DFT results

| crystal | symmetry | system | method | remark | result | expt. |
|---|---|---|---|---|---|---|
| SnSi7C8 | P3m1 | - | PBE | - | average electron effective mass 0.38 m_0 | - |
| InSbTe3 | R3m | - | PBE+D3(BJ) | - | lattice parameter a 4.276 angstrom; lattice parameter c 29.17 angstrom; mass density 6.680 g/cm3; mean nearest-neighbor separation 2.985 angstrom | - |
| Al2NP | R-3m | uniaxial ε_[1-100] = +1.5%, ε⊥ = 0 | AM05 | - | computed band gap 0.00 eV | - |
| Hf2ZrTiO8 | P-4m2 | +2.4% biaxial strain in the (001) plane | LDA | - | computed band gap 1.97 eV | - |
| Zr3Hf3N4O6 | Cm | - | PBEsol | - | ΔEf -2.82 eV per atom | - |
| AuLiO | Fddd | at 10 GPa | PBE | - | V/N 11.9 Å³ per atom | - |
| TaMoGeSi3 | Amm2 | -1.5% biaxial strain in the (001) plane | PET-OMAD-S (machine-learned potential) | - | V/N 13.9 Å³ per atom | - |
| CrLu2CaO6 | R-3 | lattice parameters set to CaLa2CrO6 values | revPBE | - | DOS within ~0.2 eV of EF 0.545 states/eV per atom; spin polarisation in the vicinity of the Fermi level 100 %; highest spin magnetic moment among all atomic sites 1.985 μB | - |
| Ba2SrHfTi2O9 | Cmmm | - | MACE-MPA-0 (machine-learned potential) | - | V/N 13.4 Å³ per atom | - |
| γ-magnesium hydride | - | +1% biaxial strain parallel to (001) | PBEsol | doubtful | average electron effective mass 0.41 m_0 | - |
| zincblende boron phosphide | - | +1.2% biaxial strain parallel to (110) | MACE-MPA-0 (machine-learned potential) | - | strain-induced change in total energy 3.599 meV/atom; half-trace of the in-plane stress tensor (compression negative) 4.064 GPa | - |
| lepidocrocite (HFeO2) | Cmcm | - | r2SCAN | not the ground state | lattice parameter a 3.047 angstrom; lattice parameter c 3.906 angstrom; shortest Fe nearest-neighbour distance 1.989 angstrom; maximum first-shell Fe–neighbour separation r_max 2.087 angstrom | a = 3.06, b = 12.51, c = 3.87 Å (diffraction, on the paper's own axes) |